* RuSn2 (P4/mmm): MACE-MPA-0 (machine-learned potential) volume 21 Å³/atom; vs measured: RuSn2 (I4/mcm): volume 19.37 Å³/atom (diffraction)
* Gd3S2F4 (I4/mmm), +1.5% uniaxial strain along [001]: HSEsol volume 16 Å³/atom
* VPt7 (Fm-3m), at 4 GPa: MEAM (force field) volume 15 Å³/atom
* InSbF6 (R-3): SevenNet-l3i5 (machine-learned potential) volume 17 Å³/atom
* Sr2BiSbO6 (R-3), at 4 GPa: DFT (r2SCAN) volume 14 Å³/atom
* VPd6Au2 (C2/m): PET-OMat-S (machine-learned potential) volume 16 Å³/atom
* BiSeI (P21/m), +0.5% biaxial strain in the (100) plane: rev-vdW-DF2 volume 36 Å³/atom; vs measured: unstrained BiSeI (Pnma): volume 32.34 Å³/atom (293 K, diffraction)
* hexagonal TiB2: DFT (r2SCAN) volume 9 Å³/atom; vs measured: volume 8.59 Å³/atom (diffraction)